First-principles data

When ZrNH (F-43m) is calculated with B1WC (remark: without LO-TO splitting), the top zone-centre optical mode is 1176 cm^-1.
In experiments on SrS2 (C2/c), the highest zone-centre phonon is 474 cm⁻¹ (nanostructure, Raman). When SrS2 (strontium sulfide) (I4/mcm) (at 1.5 GPa) is calculated with DFT-r2SCAN (remark: without LO-TO splitting), the top zone-centre optical mode is 495 cm^-1.